Computed values

Calculations on Cd4SeTeS2 (#38) ((100) plane strained biaxially by +1.6%) with r²SCAN yield an a-axis length of 4.267 Å, a lattice parameter b of 8.800 Å, a c lattice constant of 12.39 Å, a density ρ of 5.143 g cm⁻³, an average nearest-neighbor distance ⟨dNN⟩ of 2.624 Å and a minimum first-shell distance around Se of 2.682 Å.

With MACE-MPA-0 (machine-learned potential), we obtain for RhCoInAl (#216) a G_VRH of 61.50 GPa, a Hill-averaged Young's modulus of 163.2 GPa, a single-crystal elastic constant C11 of 209.6 GPa, a single-crystal elastic constant C12 of 130.5 GPa, a single-crystal elastic constant C44 of 82.70 GPa and a Poisson's ratio (Hill) of 0.327.

Calculations on PtS2F2 (#12) (pressurized to 4.5 GPa) with rev-vdW-DF2 yield an average DOS within approximately ±0.2 eV of the Fermi level of 0.439 states/eV per atom.

With MACE-MPA-0 (machine-learned potential), we obtain for gamma′-trinickel aluminide (#221) a V/N of 11.3 Å3/atom.

With PBEsol+DMFT, we obtain for NaRhS2 (#160) a largest persistent d-electron local moment in the paramagnet of 0.035 Bohr magnetons and a max. instantaneous d moment of 1.159 Bohr magnetons.

With PET-OMAD-S (machine-learned potential), we obtain for CaMg2S3 (#15) a formation energy of -1.71 eV atom⁻¹.

Calculations on Mg2SnGe2O8 (#12) with OFR2 yield an average electron effective mass of 0.31 mₑ.

With HSE06, we obtain for Ta3Pb (#121) ((110) plane strained biaxially by -3%) an average DOS within approximately ±0.4 eV of the Fermi level of 0.520 states/eV per atom, a strain energy of 33.09 meV per atom and a mean in-plane normal stress in the tension-positive convention of -5.128 GPa.

With SG4, we obtain for Ta2Ag (#69) an average DOS within approximately ±0.2 eV of the Fermi level of 0.676 states/eV per atom and an average vF of 4.518 10⁵ m/s.

With MACE-MPA-0 (machine-learned potential), we obtain for AuNiP (#129) (same cell size and shape as RhNiP) a single-crystal elastic constant C11 of 351.4 GPa, a single-crystal elastic constant C12 of 367.2 GPa, a single-crystal elastic constant C13 of 279.5 GPa, a single-crystal elastic constant C33 of 310.0 GPa and a single-crystal elastic constant C44 of -7.14 GPa.

Calculations on PbVO2H (#123) with GAM (remark: doubtful: it includes the strain energy of another functional's geometry) yield a formation energy of -0.87 eV atom⁻¹.

With vdW-DF-cx, we obtain for AgSeO2F (#11) (same cell size and shape as NaSeO2F) a calculated direct gap Eg,dir of 1.651 eV.

Calculations on Pt2NiSn (#123) with PET-OMat-S (machine-learned potential) yield a G_VRH of 66.64 GPa, a Hill-averaged Young's modulus of 178.2 GPa, a largest normal-mode wavenumber at the simulation cell's Brillouin-zone center of 207.0 cm-1, a Poisson's ratio (Hill) of 0.337, an isotropic aggregate VP of 4.233 km/s and an isotropic aggregate VS of 2.098 km/s.

Calculations on AlNi (#12) with r²SCAN yield a V/N of 12.6 Å3/atom. When AlNi (Pm-3m) is measured, the volume is 11.96 Å³/atom (diffraction).

Calculations on TiVN2 (#166) ((0001) plane strained biaxially by -0.75%) with TM yield an average DOS within approximately ±0.2 eV of the Fermi level of 0.573 states/eV per atom.

With r²SCAN+D3(BJ), we obtain for C12H8Br2AuN4 (P-1) a V/N of 12.5 Å3/atom.

Calculations on MgIr2CoC (#123) with HSE06 yield a formation energy of -0.21 eV atom⁻¹.

With SevenNet-0 (machine-learned potential), we obtain for Nb4SiC5 (#160) (remark: doubtful: it includes the strain energy of another functional's geometry) a formation energy of 0.34 eV atom⁻¹.

With r²SCAN+rVV10, we obtain for TaW3Se8 (#44) (+1.5% strain along [100], no Poisson relaxation) an average DOS within approximately ±0.4 eV of the Fermi level of 0.250 states/eV per atom.

Calculations on Sr2Ca2MgCdP4 (#8) (+1% [100] uniaxial strain) with r²SCAN yield an a-axis length of 16.86 Å, a lattice parameter b of 4.265 Å, a c lattice constant of 6.974 Å, a density ρ of 3.416 g cm⁻³, an average nearest-neighbor distance ⟨dNN⟩ of 2.753 Å and a minimum first-shell distance around Sr of 3.057 Å.

Calculations on Sr3Cu2Zn2As4 (#164) with r²SCAN (remark: doubtful: the gap is so narrow that the bands may be crossed or inverted) yield a calculated band gap of 0.04 eV.

With r²SCAN, we obtain for LiScPdGe (#215) ((111) plane strained biaxially by -0.5%) (remark: doubtful: the cells may differ in a second way, such as a distortion that only some of them made, so their differences needn't come from the stated change) a minimum first-shell distance around Ge of 2.483 Å and a largest Ge–ligand distance in the first coordination shell of 2.934 Å.

Calculations on Ti7Te (Fm-3m) with SevenNet-0 (machine-learned potential) yield a V/N of 17.9 Å3/atom.

Calculations on AuNbN2 (R-3m) with LDA yield a V/N of 12.8 Å3/atom.

With HSE06+D3, we obtain for sulfur dioxide (SO2) (#41) (pressurized to 6 GPa) a V/N of 13.8 Å3/atom. Experiment gives SO2 (Aea2) at ambient pressure a volume of 18.45 Å³/atom (143 K, diffraction).

With r²SCAN+rVV10, we obtain for Nb2WVS8 (Cmmm) a V/N of 19.3 Å3/atom.

With HSE06@PBE, we obtain for Ga5AlP2As4 (Pmm2) (+3.6% shear strain between [010] and [001]) a calculated direct gap Eg,dir of 1.753 eV.

With PET-MAD-S 1.6 (machine-learned potential), we obtain for Sr2InBi5 (#65) a formation energy of -0.49 eV atom⁻¹.

With GGA-PBEsol, we obtain for MnFeGe2 (#123) ((100) plane strained biaxially by -0.75%) a c lattice constant of 5.717 Å, a density ρ of 8.975 g cm⁻³, an average nearest-neighbor distance ⟨dNN⟩ of 2.486 Å, a minimum first-shell distance around Mn of 2.489 Å, a largest Mn–ligand distance in the first coordination shell of 2.489 Å and a perpendicular strain ε⊥ along the (100) normal of 0.666 %.

With r²SCAN+D3(BJ), we obtain for C7H3ClN2O2 (#2) a V/N of 12.2 Å3/atom. In the lab, it shows a volume of 12.91 Å³/atom (294 K, diffraction).

Calculations on AgAlSe2 (R3m) with HSE06 yield an average DOS within approximately ±0.2 eV of the Fermi level of 0.042 states/eV per atom.

With GGA-PBEsol, we obtain for Fe2Mn3Pt2Ni (#25) ((001) plane strained biaxially by +3%) a calculated band gap of 0.00 eV.